Calculated properties

Compound & Symmetry & Case & experiment & Theory & Remark & Highest Γ-point phonon frequency [cm^-1] \\
\hline
HfSn2O6 & P-31m & +2.4% uniaxial strain along [0001] & - & HSE06 & without LO-TO splitting & 725 \\
trigonal GeSi$_{6}$C & P3m1, #156 & - & - & GFN1-xTB (tight binding) & without LO-TO splitting & 496 \\
Zn$_{2}$SiO$_{4}$-III & Pnma, #62 & +3% [001]/[010] shear strain & - & PBEsol & without LO-TO splitting & 998 \\
triclinic Cs$_{2}$Ga$_{2}$BrCl$_{5}$ & P1, #1 & biaxially strained by +2% in the (001) plane & - & PBEsol & without LO-TO splitting & 355 \\
cubic MgPtAs & F-43m, #216 & - & - & HSE03+SOC & without LO-TO splitting & 265 \\
tetragonal Cs$_{2}$LiAuF$_{6}$ & I4/mmm, #139 & +2.25% [110]/[001] shear strain & - & PBEsol & without LO-TO splitting & 583 \\
HfGeS & P4/nmm & - & - & PBEsol & without LO-TO splitting & 306 \\
tetragonal RuRh$_{4}$Ga$_{5}$ & P4/mmm, #123 & - & - & PBEsol & without LO-TO splitting & 252 \\
SrCa3Pt & Pm-3m & - & - & PBEsol & without LO-TO splitting & 209 \\
tetragonal RhPd$_{5}$ & P4/mmm, #123 & -3% biaxial (100) strain at constant perpendicular cell length & - & r2SCAN & without LO-TO splitting & 259 \\
cubic CaZn & Pm-3m, #221 & - & - & PET-OMat-S (machine-learned potential) & without LO-TO splitting & 154 \\
Al4N3P & Pm & +1.5% biaxial strain in the (001) plane & - & PBEsol & without LO-TO splitting & 695 \\
rhombohedral Ge$_{3}$C & R3m, #160 & - & - & GFN1-xTB (tight binding) & without LO-TO splitting & 510 \\
Bi2Sb2S3Te3 & R-3m & +4.5% shear strain between [1-100] and [0001] & - & r2SCAN+D3(BJ) & without LO-TO splitting & 246 \\
trigonal ordered Sn$_{0.25}$Si$_{0.75}$ & P3m1, #156 & - & - & PBEsol & without LO-TO splitting & 456 \\
tetragonal Ta$_{2}$Ir & I4/mmm, #139 & - & - & optPBE-vdW & without LO-TO splitting & 182 \\
AgAl5 & P-3m1 & - & - & EAM (force field) & without LO-TO splitting & 298 \\
orthorhombic NbAsS & Immm, #71 & - & - & r2SCAN & without LO-TO splitting & 313 \\
orthorhombic CoSi & Immm, #71 & - & CoSi (P213): highest zone-centre phonon = 420 cm⁻¹ (single crystal, infrared reflectivity) & r2SCAN & without LO-TO splitting & 533 \\
rhombohedral Ti$_{3}$Mg$_{2}$ & R-3m, #166 & biaxially strained by -0.8% in the (0001) plane & - & EAM (force field) & without LO-TO splitting & 329 \\
monoclinic HfTaPt$_{10}$ & C2/m, #12 & biaxially strained by -3% in the (001) plane & - & PBEsol & without LO-TO splitting & 203 \\
trigonal Sc$_{2}$CH$_{2}$ & P-3m1, #164 & in the unit cell of Sc$_{2}$CF$_{2}$ & - & LDA & without LO-TO splitting & 959 \\
hexagonal Pd$_{2}$Cu$_{3}$In & P-62m, #189 & - & - & PET-MAD-S 1.6 (machine-learned potential) & without LO-TO splitting & 230 \\
Ta2MoB4 & Immm & - & - & PBEsol & without LO-TO splitting & 811 \\
InAl3P4 & Amm2 & - & - & r2SCAN & without LO-TO splitting & 435 \\
Zn4SSeTe2 & Amm2 & - & - & LDA & without LO-TO splitting & 282 \\
Si2SnGe & Cc & +1% uniaxial strain along [001] & - & PBEsol & without LO-TO splitting & 473 \\
orthorhombic Ba$_{2}$Bi$_{3}$ & Immm, #71 & biaxially strained by -2% in the (001) plane & - & MACE-MPA-0 (machine-learned potential) & without LO-TO splitting & 98 \\
NaAl2BiO6 & R3 & on the lattice of NaTi2BiO6 & - & r2SCAN+D3(BJ)-ATM & without LO-TO splitting & 640 \\
trigonal SrMgCu$_{2}$Zn$_{2}$ & P-3m1, #164 & - & - & HSE06 & without LO-TO splitting & 240 \\
trigonal HfZr$_{2}$S$_{2}$Se$_{4}$ & P3m1, #156 & biaxially strained by -1.5% in the (0001) plane & - & rVV10 & without LO-TO splitting & 314 \\
MgMnC2O6 & R-3 & -0.5% biaxial strain in the (10-10) plane & - & PBEsol & without LO-TO splitting & 1427 \\